First-principles data

With PBEsol, we obtain for C1 Mg1 N2 (P6$_{3}$/mmc, #194) (remark: without LO-TO splitting) a highest zone-center phonon of 2256 cm⁻¹.
With r²SCAN+rVV10, we obtain for Y4Si3Ge (Cm) a density of states within about 0.2 eV of the Fermi level of 0.460 states/eV per atom.
Calculations on Ga (R-3m) (at 3 GPa) with HSE06 (remark: without LO-TO splitting) yield a highest zone-center phonon of 305 cm⁻¹. In experiments on Ga (Cmce) at ambient pressure, the highest zone-centre phonon is 246 cm⁻¹ (Raman scattering).
With DD-RSH-CAM, we obtain for SrAl4S7 (C2/c) (-1% uniaxial strain along [010]) a computed smallest direct gap of 4.778 eV.
Calculations on Ag1 Ca2 I1 O6 (R3, #146) with evGW0@r²SCAN yield a computed band gap of 3.82 eV.
With PBEsol, we obtain for Ni4 W1 (I4/m, #87) a formation energy of -0.13 eV per atom.
With r²SCAN50, we obtain for cubic CaSiO3 perovskite (Pm-3m) a computed band gap of 10.28 eV.
Calculations on ordered Na$_{0.75}$Li$_{1.25}$Te (P-43m, #215) with HSE06+BSE yield a refractive index at 589 nm with excitons of 2.527.